Task: estimate the r2SCAN+D3(BJ) result for InSb5Te9 (Cm).
Answer: lattice parameter along the a axis 20.75 Å, b-axis lattice constant 4.279 Å, lattice parameter c 14.18 Å and conventional unit cell angle β 129.2 °

Q: What does r2SCAN give for SrCaMoAgO6 (Cm)?
A: The calculated density is 5.306 g/cm³, the mean nearest-neighbour (NN) spacing is 2.026 Å, the lattice parameter along the a axis is 10.11 Å, the b-axis lattice constant is 5.528 Å, the lattice parameter c is 5.529 Å and the conventional unit cell angle β is 120.0 °.

Task: estimate the vdW-DF2 result for V5Cu (P2/m).
Answer: DOS within ~0.4 eV of EF 1.338 states/eV per atom

Task: estimate the HSE06 result for a V_Rh⁰ center (site 4 of 4) in Ti2IrRh9 (P4/mmm) (calculated in a cell of 48 atoms).
Answer: DOS within ~0.4 eV of EF 0.605 states/eV per atom

Q: What does PBEsol give for substitutional vanadium on the Cr site (site 2 of 2) in LaCr4Se8 (R-3m) (substitution level 1/8)?
A: The DOS within ~0.4 eV of EF is 0.353 states/eV per atom, the spin polarization near EF is 81.32 %, the net spin magnetization integrated over the cell is 21.02 μB and the maximum atom-resolved spin moment is 2.811 μB.

Task: estimate the PET-MAD-S 1.6 (machine-learned potential) result for a (010)-oriented Ag3Zn2F8 surface (C2/m) (film 9.6 angstroms in thickness).
Answer: E_surf 0.4 J m-2

Task: estimate the rev-vdW-DF2 result for a V_W⁰ center (next to 3 Se and 3 Te) in W2SSe2Te (P3m1) (calculated in a cell of 24 atoms) (remark: doubtful: the moment doesn't fit the electron count, so bands are partly filled on this k-mesh).
Answer: net spin magnetization integrated over the cell 0.741 μB and maximum atom-resolved spin moment 0.106 μB

Q: What does PBEsol+DMFT give for a neutral Pd-on-Mn antisite in MnPd3 (P63/mmc) (24-atom cell)?
A: The largest paramagnetic-state d-shell local moment at long times is 4.133 μB and the instantaneous d-shell moment (maximum over sites) is 4.209 μB.

Q: What does PBEsol give for the (110) surface of MnGaSi (I4/mmm) (8.3 Å film)?
A: The workfunction is 4.6 eV.

Q: What does HSE12 give for a V_Al⁰ center (12-fold site) in Nb3CrAl2C2 (P3m1) (calculated in a cell of 32 atoms)?
A: The DOS within ~0.4 eV of EF is 0.316 states/eV per atom.

Task: estimate the r2SCAN result for the (11-20) surface of Mg2SeTe (R3m) (6.6 Å film).
Answer: E_vac − E_CBM 3.0 eV

Q: What does TM give for substitutional vanadium on the Al site (4-fold site) in rhombohedral tetraaluminium tricarbide (substitution level 1/36)?
A: The net spin magnetization integrated over the cell is 2 μB and the maximum atom-resolved spin moment is 1.438 μB.

Q: What does PBEsol give for ordered Ge0.75Si0.25C (Pm)?
A: The DOS within ~0.4 eV of EF is 0.221 states/eV per atom.

Q: What does HSE06 give for HfNbCN (P3m1)?
A: The theoretical bandgap energy is 0.0 eV.

Q: What does PET-MAD-S 1.6+D3(BJ) (machine-learned potential) give for Ta2NbSe6H3 (Cm)?
A: The K0 is 51 GPa.

Q: What does r2SCAN give for Sc3AgAl3Ge2 (P-62m)?
A: The volume is 18 Å^3/atom.

Q: What does r2SCAN give for Gd substituting for Ca in scheelite-type CaMoO4 (I41/a) (1 in 4) (remark: doubtful: it includes the strain energy of another functional's geometry)?
A: The substitution energy is -0.3 eV.

Task: estimate the rev-vdW-DF2 result for a N_O center (site 8 of 8) in Al2TaNbO8 (Cm) (doped with 12.5% nitrogen).
Answer: net spin magnetization integrated over the cell 1 μB and maximum atom-resolved spin moment 0.484 μB

Task: estimate the WC result for an As_Sn center in CaYSn2 (P4/mmm) (substitution level 1/16).
Answer: DOS within ~0.4 eV of EF 0.605 states/eV per atom

Measurements on GeO2 (rutile, P42/mnm) find a band gap of 4.68 eV.
Task: estimate the HISS result for germanium(IV) oxide (Ima2).
Answer: theoretical max. energy gap near EF 6.957 eV and theoretical gap between the highest occupied and lowest unoccupied levels 6.957 eV

Task: estimate the r2SCAN result for a (11-20)-oriented Ru4RhNi surface (P3m1) (film 4.0 angstroms in thickness).
Answer: DOS within ~0.2 eV of EF 1.731 states/eV per atom

Q: What does HSE06 give for a P_N center (next to 1 Mg, 2 Sc and 1 Sn) in MgScSnN3 (Cc) (substitution level 1/24)?
A: The lattice parameter along the a axis is 10.55 Å, the b-axis lattice constant is 6.049 Å, the lattice parameter c is 5.382 Å, the doped-site bond distance d_avg, averaged over the 4 nearest neighbours is 2.453 Å and the ΔV/V (per-atom volumes) is 2.149 %.

Q: What does GFN1-xTB (tight binding) give for NbWSe4 (Cm)?
A: The DOS within ~0.4 eV of EF is 0.588 states/eV per atom.

Task: estimate the rVV10 result for a neutral Te vacancy (3-fold site) in TeAs2 (P-3m1) (63-atom cell).
Answer: theoretical gap between the highest occupied and lowest unoccupied levels 0.000 eV

Task: estimate the LDA result for a (11-20)-oriented PtAu3 surface (P-6m2) (film 8.4 angstroms in thickness) (remark: doubtful: it includes the strain energy of another functional's geometry).
Answer: E_surf 1.9 J m-2

Task: estimate the PET-OMAD-S (machine-learned potential) result for VSb3Rh12 (Im-3m).
Answer: isotropic aggregate VS 2.986 km s⁻¹ and θD^el 407.0 K

Q: What does HSE06 give for RbK2Bi (P-6m2)?
A: The theoretical smallest valence-to-conduction band gap at the same k-point is 0.460 eV.

Experimentally, TaCo2Al (Fm-3m) has an ordered moment of 0.75 μB (for Co).
Q: What does PBEsol+SOC give for TaCo2Al (Fm-3m)?
A: The DOS within ~0.4 eV of EF is 0.553 states/eV per atom, the maximum atom-resolved spin moment is 0.971 μB and the maximum absolute local orbital moment is 0.055 μB.

Task: estimate the PBEsol+DMFT result for a (111)-oriented columbium surface (Fd-3m) (film 6.6 angstroms in thickness).
Answer: largest paramagnetic-state d-shell local moment at long times 0.110 μB, instantaneous d-shell moment (maximum over sites) 1.771 μB and quasi-particle mass in units of the bare band mass 1.134

Task: estimate the HSE06 result for a (001)-oriented ScMnGe surface (P4/nmm) (film 13.4 angstroms in thickness).
Answer: DOS within ~0.2 eV of EF 0.291 states/eV per atom, spin polarization near EF -65.17 % and maximum atom-resolved spin moment 3.827 μB

Experiment gives PtO2 (P-3m1) a band gap of 1.8 eV (nanostructure, quoted from Jin et al.).
Task: estimate the rev-vdW-DF2 result for alpha-platinic oxide (P-3m1).
Answer: theoretical bandgap energy 1.2 eV

Task: estimate the HSE06 result for Au3SbBi2 (Cmcm) (remark: doubtful: it includes the strain energy of another functional's geometry).
Answer: formation energy 0.0 eV/atom